According to r2SCAN+D3(BJ), monoclinic Bi3SbSe2Te4 [Pm] (under biaxial strain of +2% in the (010) plane) has a mean atomic volume of 34 Å³ per atom.

At the DFT-r2SCAN level, cubic NaLaRuH6 [F-43m] shows a mean atomic volume of 11 Å³ per atom.

According to PET-OMat-S (machine-learned potential), orthorhombic TaMoAsP [Imm2] (ε_[100] = +0.75%, uniaxial) has a mean atomic volume of 16 Å³ per atom.

According to DFT-r2SCAN, W3Mo2N5 [Cm] (+1% biaxial strain in the (001) plane) has a mean atomic volume of 10 Å³ per atom.

According to PET-OMat-S (machine-learned potential), rhombohedral Sc2TeS [R3m] has a mean atomic volume of 21 Å³ per atom.

According to HSEsol, orthorhombic Ag2Cu7 [Immm] has a mean atomic volume of 13 Å³ per atom.

At the PET-OMAD-S (machine-learned potential) level, K2N2Cl [C2/m] (+1.5% uniaxial strain along [100]) shows a mean atomic volume of 23 Å³ per atom.

At the DFT-r2SCAN level, hexagonal Hf5Ge3 [P6_3/mcm] shows a mean atomic volume of 19 Å³ per atom.

At the DFT-r2SCAN level, tetragonal Zn3Se2Te [I-4m2] shows a mean atomic volume of 25 Å³ per atom.

According to PET-OMat-S (machine-learned potential), D019 Fe3Ge [P6_3/mmc] has a mean atomic volume of 12 Å³ per atom. In experiments on Fe3Ge (P63/mmc), the volume is 12.21 Å³/atom (diffraction).

According to MS-PBEl, hexagonal Hf3Pt2NiAl3 [P-62m] (ε_[0001] = +2.4%, uniaxial) has a mean atomic volume of 17 Å³ per atom.

At the HSE12s level, rhombohedral Zr2WTi2C5 [R-3m] (external pressure of 12 GPa) shows a mean atomic volume of 11 Å³ per atom.